formula & symmetry & case & lab value & method & remark & work function φ [eV] \\
\hline
D023-ZrGa3 & - & (100)-oriented surface, film thickness 8.0 Å & - & DFT (PBE) & - & 4.08 \\
β-tin elemental silicon & I41/amd, No. 141 & (001)-oriented surface, film thickness 10.6 Å & Si (Fd-3m): work function = 4.85 eV (single crystal, (001) face, 2x1 reconstructed clean surface) & DFT (PBEsol) & - & 4.42 \\
W3Ge2Si4 & Fmm2, No. 42 & (010)-oriented surface, film thickness 6.9 Å & - & rev-vdW-DF2 & - & 4.58 \\
AuCuSn2 & Pnnm & (001) surface, 8.7 Å film & - & DFT (PBE) & - & 4.40 \\
Ru4CoNiAl6 & Cmmm, No. 65 & (010)-oriented surface, film thickness 12.4 Å & - & DFT (r2SCAN) & doubtful & 4.81 \\
ordered Zr0.5Ti0.5N & P-6m2, No. 187 & (11-20)-oriented surface, film thickness 7.6 Å & - & PW91 & - & 3.58 \\
FeB-type titanium monosilicide & Pnma, No. 62 & (010)-oriented surface, film thickness 3.6 Å & - & DFT (PBE) & - & 4.28 \\
Fe2P-type Pt2Ge & - & (10-10)-oriented surface, film thickness 17.6 Å & - & SCAN & - & 5.19 \\
2H-tantalum(IV) sulfide & - & sheet, 1L & TaS2 (P63/mmc): work function = 5.6 eV & DFT (r2SCAN) & - & 6.04 \\
WMoC & P21212, No. 18 & (001)-oriented surface, film thickness 12.0 Å & - & DFT (PBEsol) & - & 4.40 \\
europium hexaboride (EuB6) & Pm-3m, No. 221 & (110)-oriented surface, film thickness 11.7 Å & EuB6 (Pm-3m): work function = 4.9 eV (thermionic constant term, thermionic emission) & DFT (PBEsol) & - & 5.04 \\
nickel (Ni) & - & (111)-oriented surface, film thickness 6.1 Å & work function = 5.35 eV (fcc, single crystal, (111) face, photoemission) & DFT (PBE) & - & 5.01 \\
Ni2Cu3 & C2/m & (100) surface, 7.2 Å film & - & DFT (PBEsol) & - & 4.91 \\
ordered W0.5Mo0.5S2 & - & Bi_{Mo} center in a sheet, doped with 25% bismuth & - & DFT (r2SCAN) & - & 5.62 \\
ordered Sc0.5In0.5N & I41/amd, No. 141 & (001)-oriented surface, film thickness 4.5 Å & - & DFT (LDA) & doubtful & 4.09 \\
tetragonal lanthanum carbide & I4/mmm, No. 139 & (110)-oriented surface, film thickness 11.2 Å & - & DFT (LDA) & - & 2.80 \\
ScGa & Pm-3m, No. 221 & (110)-oriented surface, film thickness 9.5 Å & - & DFT (PBE) & - & 3.73 \\
L12 Ni3Fe & - & (111)-oriented surface, film thickness 8.1 Å & - & DFT (PBEsol) & - & 5.18 \\
hcp palladium & - & (10-10)-oriented surface, film thickness 9.6 Å & Pd (Fm-3m): work function = 4.99 eV (value at 0 K, vacuum thermionic emission) & DFT (PBE) & - & 5.18 \\
PdSeS & P212121, No. 19 & (010)-oriented surface, film thickness 11.5 Å & - & DFT (PBEsol) & - & 4.64 \\
TlGaSSe & - & Cd_{Tl} center in a sheet, doped with 25% cadmium & - & PBE+D3(BJ) & doubtful & 5.49 \\
PdCd3 & Pm-3m, No. 221 & (111)-oriented surface, film thickness 9.6 Å & - & DFT (PBEsol) & - & 4.50 \\
CoNiSi4 & Pmmn, No. 59 & (100)-oriented surface, film thickness 7.5 Å & - & DFT (r2SCAN) & - & 5.10 \\
PbFI & - & Au_{Pb} center in a sheet, biaxially strained in plane by +1.5%, doped at 1 in 8 & - & DFT (PBE) & doubtful & 5.57 \\
TiGaSb & Fdd2 & (100) surface, 5.3 Å film & - & rev-vdW-DF2 & - & 4.60 \\
S-phase MgCuAl2 & - & (001)-oriented surface, film thickness 7.0 Å & - & DFT (PBEsol) & - & 3.98 \\
TiTa2N3 & I4/mmm, No. 139 & (001)-oriented surface, film thickness 13.0 Å & - & DFT (r2SCAN) & - & 2.80 \\
L10 PdPt & P4/mmm, No. 123 & (110)-oriented surface, film thickness 17.5 Å & - & DFT (PBEsol) & - & 5.50 \\
cadmium metal (Cd) & I4/mmm, No. 139 & (101)-oriented surface, film thickness 13.9 Å & Cd (P63/mmc): work function = 4.1 eV (value at 0 K) & r2SCAN+rVV10 & - & 4.32 \\
NiRu & P4/mmm & (110) surface, 9.0 Å film & - & vdW-DF-cx & - & 5.03 \\
RuNiGe2 & Pmn21, No. 31 & (100)-oriented surface, film thickness 4.7 Å & - & DFT (PBEsol) & - & 4.71 \\
FeNiB2 & Pmc21, No. 26 & (010)-oriented surface, film thickness 3.9 Å & - & DFT (r2SCAN) & doubtful & 5.32 \\